According to PBE, Fe substituting for Ga (site 1 of 2) in GaAl2N3 in R3 (1 in 8) has a lattice parameter a of 5.469 angstrom, a cell parameter along the c axis of 15.31 angstrom, an average distance from the impurity site to the 4 nearest atoms of 1.973 angstrom and a relative variation of the volume per atom of 0.058 %. According to r2SCAN, SnSi2Ge3 in No. 8 has a lattice parameter a of 13.41 angstrom, a lattice parameter b of 4.047 angstrom and a cell parameter along the c axis of 11.51 angstrom. At the PBE level, PtCu5 in C2/m shows a lattice parameter a of 4.529 angstrom, a lattice parameter b of 7.875 angstrom, a cell parameter along the c axis of 4.510 angstrom, a crystallographic density Dx of 11.19 g cm⁻³, a mean nearest-neighbour distance of 2.599 angstrom and a β (conventional cell) of 108.9 deg. According to PBE, Cd4SnSiO8 in F-43m has a lattice parameter a of 9.083 angstrom. At the PBE level, Mg2GeSiN4 in No. 7 shows a lattice parameter a of 5.125 angstrom, a lattice parameter b of 6.583 angstrom and a cell parameter along the c axis of 5.420 angstrom. Experimentally, YNiSb (F-43m) has a = 6.312 Å (diffraction). At the PBEsol level, YNiSb in F-43m shows a lattice parameter a of 6.272 angstrom, a crystallographic density Dx of 7.252 g cm⁻³, a mean nearest-neighbour distance of 2.716 angstrom and an average distance from Y to its 4 nearest neighbors of 2.716 angstrom. According to r2SCAN+D3(BJ), CdPbTe2 in No. 160 has a lattice parameter a of 4.543 angstrom, a cell parameter along the c axis of 25.68 angstrom, a crystallographic density Dx of 6.237 g cm⁻³, a mean nearest-neighbour distance of 2.881 angstrom and an average interlayer spacing of 8.561 angstrom. According to PBE+D3(BJ), the point defect Br(Se) (next to 3 Hf) in HfTaSe4 in No. 187 (1 of 16 replaced) has a lattice parameter a of 3.519 angstrom, a cell parameter along the c axis of 12.75 angstrom, an average distance from the impurity site to the 3 nearest atoms of 2.765 angstrom and a relative variation of the volume per atom of 0.281 %. At the PBEsol level, CuCoGe2 in No. 31 shows a lattice parameter a of 3.476 angstrom, a lattice parameter b of 5.337 angstrom and a cell parameter along the c axis of 5.808 angstrom. At the PBE level, NbTi2N3 in No. 71 shows a lattice parameter a of 3.041 angstrom, a lattice parameter b of 4.311 angstrom, a cell parameter along the c axis of 9.161 angstrom, a crystallographic density Dx of 6.378 g cm⁻³, a mean nearest-neighbour distance of 2.128 angstrom and a shortest nearest-neighbor distance of 2.117 angstrom. According to PBE, a (111)-cut slab of Ni (~12 Å thick) has a lattice parameter a of 2.487 angstrom, a mean nearest-neighbour distance of 2.471 angstrom and a thickness between the outermost atoms of 10.09 angstrom. According to PBEsol, the point defect In(Sn) in SnLiSr in No. 194 (In doping level: 8.33%) has a lattice parameter a of 5.073 angstrom, a cell parameter along the c axis of 14.80 angstrom, an average distance from the impurity site to the 3 nearest atoms of 2.964 angstrom and a relative variation of the volume per atom of 0.305 %. At the LDA level, ZnMg7O8 in No. 65 shows a lattice parameter a of 5.898 angstrom, a lattice parameter b of 11.79 angstrom and a cell parameter along the c axis of 4.169 angstrom. At the PBE+D3(BJ) level, the point defect Nb(W) in MoWO4 in No. 187 (1 of 4 replaced) shows a lattice parameter a of 2.843 angstrom, a cell parameter along the c axis of 9.910 angstrom, an average distance from the impurity site to the 6 nearest atoms of 2.073 angstrom and a relative variation of the volume per atom of 0.537 %. At the PBEsol level, the point defect Zr(Ta) in W4TaY in No. 216 (1 of 4 replaced) shows a lattice parameter a of 7.604 angstrom, an average distance from the impurity site to the 16 nearest atoms of 3.202 angstrom and a relative variation of the volume per atom of 0.788 %. At the PBE level, TiHfCN in R3m shows a lattice parameter a of 3.155 angstrom and a cell parameter along the c axis of 15.39 angstrom. According to PBE, GaInPAs in No. 21 (at a (110) biaxial strain of -2.4%, indices referred to the ordered structure's axes) has a lattice parameter a of 5.696 angstrom, a lattice parameter b of 5.966 angstrom and a cell parameter along the c axis of 11.46 angstrom. At the PBE+D3(BJ) level, La4S3Te3 in No. 8 shows a lattice parameter a of 7.631 angstrom, a lattice parameter b of 4.405 angstrom and a cell parameter along the c axis of 19.38 angstrom. According to rev-vdW-DF2, PtNiS2 in R3m has a lattice parameter a of 3.498 angstrom, a cell parameter along the c axis of 18.40 angstrom, a crystallographic density Dx of 8.119 g cm⁻³, a mean nearest-neighbour distance of 2.249 angstrom and an average interlayer spacing of 6.134 angstrom. According to r2SCAN, the point defect Ge(P) (next to 2 Al and 2 Ga) in InAlGaP2As in No. 8 (1 of 12 replaced) has a lattice parameter a of 17.59 angstrom, a lattice parameter b of 4.006 angstrom, a cell parameter along the c axis of 8.054 angstrom, an average distance from the impurity site to the 4 nearest atoms of 2.458 angstrom and a relative variation of the volume per atom of 0.699 %. According to PBE+D3(BJ), BiSb3Se3Te3 in No. 8 has a lattice parameter a of 19.65 angstrom, a lattice parameter b of 4.179 angstrom, a cell parameter along the c axis of 7.238 angstrom, a crystallographic density Dx of 6.724 g cm⁻³, a mean nearest-neighbour distance of 2.887 angstrom and a β (conventional cell) of 97.09 deg. At the PBEsol level, the point defect Pb(Sc) in InScN2 in No. 166 (1 of 7 replaced) shows a lattice parameter a of 3.280 angstrom, a cell parameter along the c axis of 15.77 angstrom, an average distance from the impurity site to the 6 nearest atoms of 2.393 angstrom and a relative variation of the volume per atom of 3.033 %. According to PBE, the point defect As(Te) (next to 2 Bi and 4 Sb) in a sheet of BiSbTe3 (As doping level: 16.7%) has a lattice parameter a of 4.312 angstrom, a lattice parameter b of 7.449 angstrom, a thickness between the outermost atoms of 7.473 angstrom, an average distance from the impurity site to the 6 nearest atoms of 3.032 angstrom and a per-atom area change ΔA/A0 of -3.029 %. According to PBE, Co substituting for Mn (site 1 of 2) in Mn4Al11 in P-1 (1 in 8) has a lattice parameter a of 5.025 angstrom, a lattice parameter b of 5.042 angstrom, a cell parameter along the c axis of 8.775 angstrom, an average distance from the impurity site to the 10 nearest atoms of 2.610 angstrom and a relative variation of the volume per atom of -0.005 %. According to PBEsol, the point defect Fe(Rh) (4-fold site) in Rh6MgAs4 in No. 187 (1 of 18 replaced) has a lattice parameter a of 7.209 angstrom, a cell parameter along the c axis of 3.623 angstrom, an average distance from the impurity site to the 4 nearest atoms of 2.346 angstrom and a relative variation of the volume per atom of -0.841 %. According to PBE, CdMgTe2 in P3m1 has a lattice parameter a of 4.647 angstrom and a cell parameter along the c axis of 7.581 angstrom. According to PBEsol, Pt2GeSi in Pmma has a lattice parameter a of 4.904 angstrom, a lattice parameter b of 4.905 angstrom, a cell parameter along the c axis of 5.003 angstrom, a crystallographic density Dx of 13.55 g cm⁻³, a mean nearest-neighbour distance of 2.481 angstrom and a shortest nearest-neighbor distance of 2.477 angstrom. In the lab, TiCo2 (Fd-3m) shows a = 6.704 Å (MgCu2 type (C15), Ti-rich side, X-ray diffraction). According to PBEsol, C15 TiCo2 in Fd-3m has a lattice parameter a of 6.563 angstrom. Experiment gives SnCdO3 (R-3) a = 5.453, c = 14.96 Å. Experiment gives SnCdO3 (perovskite type, Pnma) a density of 7.615 g/cm³ (X-ray cell volume). According to PBEsol, ilmenite SnCdO3 has a lattice parameter a of 5.484 angstrom, a cell parameter along the c axis of 14.95 angstrom, a crystallographic density Dx of 7.144 g cm⁻³, a mean nearest-neighbour distance of 2.090 angstrom and a shortest nearest-neighbor distance of 2.058 angstrom. At the PBEsol level, the point defect C(N) (next to 1 Al and 3 Ga) in AlGaN2 in No. 156 (1 of 18 replaced) shows a lattice parameter a of 3.146 angstrom, a cell parameter along the c axis of 5.132 angstrom, an average distance from the impurity site to the 4 nearest atoms of 1.952 angstrom and a relative variation of the volume per atom of 0.737 %. At the PBE level, Ga substituting for Zn (site 2 of 2) in MgZnO2 in P3m1 (12.5% Ga) shows a lattice parameter a of 3.303 angstrom, a cell parameter along the c axis of 10.48 angstrom, an average distance from the impurity site to the 4 nearest atoms of 1.925 angstrom and a relative variation of the volume per atom of 0.739 %. At the PBEsol level, HfBa2O4 in No. 139 shows a lattice parameter a of 4.150 angstrom and a cell parameter along the c axis of 13.40 angstrom.